DFT results

According to SCAN, the (001) surface of BaSi (space group Cmcm) (8.3 Å film) has an E_vac − EF of 2.56 eV. According to DFT-r2SCAN, N substituting for C (next to 6 Ta) in HfTa3C4 (space group Pm-3m) (1 in 16) has a lattice constant a of 4.502 Å, an avg. dopant–NN distance (6 neighbors) of 2.336 Å and a relative change in volume per atom of -0.093 %. At the PBE+D3(BJ) level, a neutral Al monovacancy in a sheet of Al2H8Mg (supercell of 44 atoms) (remark: doubtful) shows a valence band maximum below the vacuum level of 6.10 eV. According to DFT-r2SCAN, antifluorite Rb2Se (space group Fm-3m) has a theoretical bandgap of 2.20 eV. At the DFT-PBEsol level, a neutral interstitial Li atom in GeHf2O8Zr (space group P2/m) (24-atom simulation cell, with respect to the elemental phases) shows a formation enthalpy of -0.62 eV. According to DFT-r2SCAN, AlAs2In3P2 (space group P1) has an Al–neighbour distance averaged over the 4 closest atoms of 2.437 Å. According to DFT (LDA), the (100) surface of tetragonal O3SrTi (space group I4/mcm) (slab thickness = 8.2 Å) has a CBM depth below vacuum of 4.02 eV. Experimentally, O3SrTi (perovskite, Pm-3m) has an electron affinity of 4.1 eV (single crystal). According to LDA (VWN), a 2D form of tetradymite-type Sb2SeTe2 (2L) has a theoretical bandgap of 0.34 eV. As measured, bulk Sb2SeTe2 (R-3m) has a band gap of 0.34 eV (296 K, optical transmission). At the DFT-PBEsol level, C5HfNb2Ta2 (space group Imm2) shows a ΔHf of -0.74 eV/atom. According to AM05, an Al atom occupying a Si lattice site in HfO4Si (space group I-4m2) ((001) biaxial strain ε∥ = +1% (ordered-cell indexing), 1 of 4 sublattice sites) has a M_tot per cell of 0.998 Bohr magnetons and a largest atomic spin magnetic moment of 0.138 Bohr magnetons. According to RPBE, a thin (101)-oriented layer of BaMn2P2 (t ≈ 7 Å, outermost P atoms replaced with Sb) has a magnetic moment of 0.89 Bohr magnetons per atom. According to optB88-vdW, a S atom occupying a Se lattice site in PdSeTe (space group P3m1) (1 in every 9 substituted) has a ΔE_sub of -0.09 eV. At the PET-OMAD-S+D3(BJ) (machine-learned potential) level, ordered GaTe0.5Se0.5 (space group P-6m2) shows a mean atomic volume of 25.4 Å^3/atom. At the revPBE level, a neutral P monovacancy (next to 3 Al and 1 In) in Al2InP3 (space group Imm2) (supercell of 30 atoms) shows a theoretical largest energy gap near the Fermi level of 0.703 eV and a theoretical HOMO-LUMO gap of 0.000 eV. According to PBE+D3(BJ), the (11-20) surface of As2Ga2InP (space group P3m1) (slab thickness = 6.1 Å) (remark: doubtful: it includes the strain energy of another functional's geometry) has a surface energy σ of 0.76 J/m^2. According to DFT (LDA), an Al atom occupying a Si lattice site (site 6 of 7) in ordered Ge0.3Si0.7 (space group Cm) (1 in every 21 substituted) has a lattice constant a of 12.85 Å, a unit-cell parameter b of 3.868 Å, a c of 9.474 Å, an avg. dopant–NN distance (4 neighbors) of 2.417 Å and a relative change in volume per atom of 0.875 %.